With PET-OMat-S (machine-learned potential), we obtain for vacancy-ordered double perovskite rubidium hexaiodopalladate a volume per atom of 41.7 Å^3/atom. As measured, it has a volume of 38.87 Å³/atom (diffraction).
Calculations on orthorhombic TaNbAsP in Imm2, #44 (-1.6% biaxial strain in the (100) plane) with PBEsol yield a volume per atom of 16.0 Å^3/atom.